With DFT-PBE, we obtain for Ru3Si [Fm-3m] a density of 10.06 g/cm^3, an average nearest-neighbor distance of 2.609 Å, a lattice constant a of 6.024 Å and an average nearest-neighbor distance at the 8-coordinate Ru site of 2.609 Å. With LDA+U, we obtain for Mo₂O₁₁V₂ [R-3m, rhombohedral] a conduction-band effective mass of 0.65 m₀. Calculations on zinc germanium nitride [P-6m2, hexagonal] with LDA+SOC (remark: doubtful) yield a density of electronic states g(E) within roughly 0.2 eV on either side of the Fermi level of 0.339 states/eV per atom. Calculations on AlScO3 [P3m1] with MACE-MPA-0 (machine-learned potential) (remark: without LO-TO splitting) yield a highest-frequency Γ mode without LO–TO splitting of 723 cm⁻¹. Calculations on I₆Pb₂Sn [P-3m1, trigonal] ((0001) in-plane biaxial strain of +3%) with r2SCAN+rVV10 yield a wavenumber of the lowest-lying optical phonon at the Brillouin zone centre (negative if imaginary) of 13.46 cm⁻¹. Calculations on AlMn₂Sb [P2₁, monoclinic] ((100) in-plane biaxial strain of +0.8%) with DFT-PBE yield a density of electronic states g(E) within roughly 0.2 eV on either side of the Fermi level of 0.531 states/eV per atom, a near-EF spin polarization of -38.00 %, a largest atomic spin magnetic moment of 2.381 Bohr magnetons, an energy relative to the unstrained structure of 1.253 meV/atom and a mean in-plane stress (negative in compression) of 1.543 GPa. Calculations on rock-salt potassium fluoride (at 5 GPa) with DFT (r2SCAN) (remark: doubtful) yield a harmonic mean of the directional hole effective masses of 2.535 m₀. Calculations on Al₂Ge₂La [P-3m1, trigonal] ((0001) in-plane biaxial strain of -1.5%) with PET-MAD-S 1.6 (machine-learned potential) yield a wavenumber of the lowest-lying optical phonon at the Brillouin zone centre (negative if imaginary) of 95.75 cm⁻¹. Calculations on Co₂Ni₃Si₁₀ [R-3m, rhombohedral] (+1.5% uniaxial strain parallel to [0001]) with DFT-PBEsol yield an atomic volume of 12.8 Å³/atom. With revPBE, we obtain for HfNbO₄ [P-4m2, tetragonal] (at 20 GPa) a density of electronic states g(E) within roughly 0.2 eV on either side of the Fermi level of 0.659 states/eV per atom. Calculations on GeSiO4 [I-4] (+2.4% biaxial strain in the (110) plane) with PET-OMat-S (machine-learned potential) yield an atomic volume of 16.5 Å³/atom. With PET-OMat-S (machine-learned potential), we obtain for B2 YZn (at 6 GPa) an atomic volume of 21.0 Å³/atom. In the lab, YZn (Pm-3m) at ambient pressure shows a volume of 22.90 Å³/atom (diffraction). With RPBE, we obtain for LaTl₂ [P6₃/mmc, hexagonal] a density of electronic states g(E) within roughly 0.2 eV on either side of the Fermi level of 0.602 states/eV per atom. With SCAN, we obtain for AlPt₃ [Pm-3m, cubic] (-1.5% uniaxial strain parallel to [110]) a density of electronic states g(E) within roughly 0.2 eV on either side of the Fermi level of 0.522 states/eV per atom and a mean carrier speed at the Fermi energy of 4.055 10⁵ m/s. With DFT (r2SCAN), we obtain for Au₂GaGd₂P [P-6m2, hexagonal] (remark: doubtful: it includes the strain energy of another functional's geometry) a formation energy from the elements of -0.89 eV per atom. Calculations on Mo₆NiSe₈ [R-3, rhombohedral] with DFT-PBEsol yield an atomic volume of 18.9 Å³/atom.